According to vdW-DF-C09, AgAl2Co(110) (P4/mmm) (4.0 Å film) (remark: doubtful) has a work function of 4.5 eV. At the PBEsol level, Ga3P2As (P3m1) shows a volume per atom of 21 A^3/atom. At the HSE06 level, a two-dimensional crystal of S2SeSn3Te3 shows a calculated E_g of 0.7 eV. According to PET-MAD-S 1.6 (machine-learned potential), BaSr3Si8 (R32) has a bulk elastic modulus of 58 GPa. At the r2SCAN+rVV10 level, a Ge-on-As substitution (GeAs) in AsPt (P63/mmc) (25% Ge) shows a density of states within about 0.4 eV of the Fermi energy of 0.421 states/eV per atom. At the PBEsol level, cubic Sn3Y(111) (13.4 Å film) shows a surface energy γ of 0.5 J/m^2. According to GFN1-xTB (tight binding), zinc-blende CuCl (F-43m) has a modulus of rigidity (Hill average) of 12.63 GPa, an E_Hill of 35.40 GPa, a C11 of 69.53 GPa, a C12 of 54.81 GPa, a C44 of 18.14 GPa and a Poisson's ratio (Hill) of 0.401. As measured, it has a shear modulus of 8.9 GPa, a Young's modulus of 24.8 GPa, a C11 of 45.4 GPa (single crystal, 300 K), a C12 of 36.2 GPa (sphalerite, 300 K), a C44 of 13.6 GPa (single crystal, 300 K) and a Poisson's ratio of 0.396 (zincblende, Hill average from single-crystal stiffnesses, ultrasonic pulse). According to r2SCAN+SOC, Al3AsN2(100) (Imm2) (8.2 Å film) (remark: doubtful: it includes the strain energy of another functional's geometry) has a surface energy γ of 1.0 J/m^2. According to PBE, CoNbNiSi2(100) (I-4m2) (3.6 Å film) has a work function of 4.5 eV. At the r²SCAN level, BGeLiO4(100) (I-4) (9.0 Å film) shows an electron affinity of 3.4 eV. According to PET-OMAD-S (machine-learned potential), Sr2N (distrontium nitride) (R-3m) has a formation energy from the elements of -0.6 eV atom⁻¹. At the r2SCAN+D3(BJ)-ATM level, a neutral Ce vacancy (VCe) in CeO6Th2 (Immm) (36-atom cell, from the pure elements) (remark: doubtful: it includes the strain energy of another functional's geometry) shows an energy of formation of 18.6 eV. According to PBEsol, C6Ti5V (C2/m) has a minimum interatomic distance of 2.102 angstrom. According to PET-OMAD-S (machine-learned potential), a neutral Nb vacancy (VNb) (next to 6 N) in CN2Nb3 (P-6m2) (24-atom cell, from the pure elements) has an energy of formation of 4.2 eV. At the r²SCAN level, ε-iron monosilicide(001) (8.8 Å film) shows an average nearest-neighbor distance of 2.297 angstrom, a distance between the top and bottom atomic planes of the slab of 7.624 angstrom and a minimum interatomic distance of 2.261 angstrom. According to r²SCAN, CNZr2(10-10) (R-3m) (4.7 Å film) has a calculated E_g of 0.0 eV.